Compound & Space group & Case & Functional & Remark & Result & expt. \\
\hline
rocksalt PbSe & - & under uniaxial strain of -2% in the [111] direction & PBE & - & volume 29.9 Å³ per atom & unstrained PbSe (Fm-3m): volume 28.45 Å³/atom (120 K, diffraction) \\
SnVS$_3$Se & P3m1 & - & r²SCAN+rVV10 & - & calculated band gap 0.00 eV & - \\
rocksalt HgTe & Fm$\bar{3}$m & - & r²SCAN & doubtful & energy relative to the wurtzite structure 137.1 meV/atom & - \\
ordered Na$_{0.5}$Li$_{0.5}$Ge & Imm2 & - & PBE & - & energy of formation 0.06 eV per atom & - \\